compound; space group; system; functional; V/N [Å³/atom]; observed
ordered Sc0.5In0.5N; No. 8; -; MACE-MPA-0 (machine-learned potential); 12; -
CaSc2O4; No. 62; pressure: 10 GPa; PET-MAD-S 1.6 (machine-learned potential); 11; CaSc2O4 (Pnma) at ambient pressure: volume 11.80 Å³/atom (diffraction)
CoCu3Al6; P3m1; -; EAM (force field); 16; -
C6H6Cl6FeO9Ru2; No. 2; pressure: 1.5 GPa; rVV10; 15; C6H6Cl6FeO9Ru2 (P-1) at ambient pressure: volume 16.04 Å³/atom (120 K, diffraction)
SnZnO2; P21/m; -; LDA; 14; -
C4H12I6O4Ta2; No. 2; -; r2SCAN+D3(BJ); 17; -
ordered Hf0.5Ti0.5PdNiAl; No. 31; (001) biaxial strain, ε = -1%; r²SCAN; 14; -
α-SrAl2O4; -; (100) biaxial strain, ε = -0.5%; PBEsol; 14; unstrained SrAl2O4 (P21): volume 13.71 Å³/atom (diffraction)
In2Bi2Se5; No. 164; -; rev-vdW-DF2; 27; -
Cu2HfSSe2; No. 12; ε_[010] = +2.4%, uniaxial; BEEF-vdW; 21; -
rutile-type CuF2; No. 136; -; HSE06; 11; CuF2 (P21/c): volume 11.45 Å³/atom (diffraction)
VRh3; Pm-3m; +1.6% biaxial strain in the (111) plane; TM; 14; unstrained VRh3 (Pm-3m): volume 13.66 Å³/atom (diffraction)
InAl2B2Sb4As; No. 44; -; r²SCAN; 24; -
ordered Cd0.5Zn0.5O; No. 141; -; PBEsol; 11; -
ZnMn2TiO6; No. 146; (0001) biaxial strain, ε = -0.75%; r2SCAN+rVV10; 10; -
SrSiTaVO8; No. 143; -; r²SCAN; 14; -
In2Ga2N3As; No. 156; -; PBEsol; 16; -
BaLuCuAlO5; No. 99; -; MACE-MPA-0 (machine-learned potential); 13; -
CuAg5; Cmmm; +3% biaxial strain in the (001) plane; PBEsol; 16; -
TeAsI; C2; -; r2SCAN+D3(BJ); 33; -
La2PdNiSb2; No. 187; -; PET-OMat-S (machine-learned potential); 25; -
Cu4Al; No. 198; (110) biaxial strain, ε = -2%; PBEsol; 12; -
Ni2Ge; No. 189; (0001) biaxial strain, ε = -2%; PBEsol; 12; -
CuGaOSe; No. 156; pressure: 7.5 GPa; PBEsol; 15; -